GGA-PBEsol predicts that BaSrZr2O6 [R3, No. 146] has a static k value of 15.
TPSSh predicts that CsKH2I4 [I422, No. 97] has a theoretical band gap of 4.7 eV.
PBEsol+SOC predicts that VCr3Se3S3 [P1, No. 1] (remark: not the ground state) has a max. atomic spin moment m_s of 2.967 Bohr magnetons and a maximum absolute m_orb over all atomic sites of 0.027 Bohr magnetons.
r²SCAN predicts that GeSi5 [C2/m, No. 12] has a volumetric mass density of 2.871 g/cc, an average nearest-neighbor distance ⟨d_NN⟩ of 2.361 Å, a unit-cell edge length a of 16.88 Å, a lattice constant b of 3.874 Å, a c of 7.746 Å and a conventional unit-cell parameter β of 103.3 deg.
GGA-PBEsol predicts that Sr2ZnNAs [P21/m, No. 11] has an E_form of -0.9 eV/atom.
SevenNet-l3i5 (machine-learned potential) predicts that monoclinic AlNbO4 has a mean atomic volume of 12 A^3/atom.
GGA-PBEsol predicts that Ca3Mg2Cu2As4 [P-3m1, No. 164] has a lowest zone-centre optic mode frequency (negative when imaginary) of 62.28 1/cm.
r²SCAN gives Y3Cu2Ag [P4/mmm, No. 123] an electronic density of states near the Fermi level (within about 0.2 eV) of 0.554 states/eV per atom, a free-carrier plasma energy averaged over all directions of 4.890 eV, an intraband plasma energy for polarisation parallel to the basal plane of 5.006 eV, an intraband plasma frequency ω_p (E ∥ c) of 4.651 eV, a bulk resistivity × MFP, directional mean of 12.50 10⁻¹⁶ Ω m² and a ρλ figure of merit for basal-plane transport of 11.69 10⁻¹⁶ Ω m².
r²SCAN gives BaB2HfO6 [R-3, No. 148] (remark: doubtful) a harmonic mean of the directional hole effective masses of 3.359 m_0.
AM05 predicts that K2PtS2 [Cmc21] (at 2 GPa) has a mean atomic volume of 23 A^3/atom. As measured, K2PtS2 (Immm) at ambient pressure has a volume of 23.82 Å³/atom (diffraction).
GGA-PBEsol gives Ta5W [Cmmm] a mean atomic volume of 17 A^3/atom.
r²SCAN predicts that In2Al2As3Sb [R3m] (+2% uniaxial strain along [1-100]) has a lowest zone-centre optic mode frequency (negative when imaginary) of 31.61 1/cm.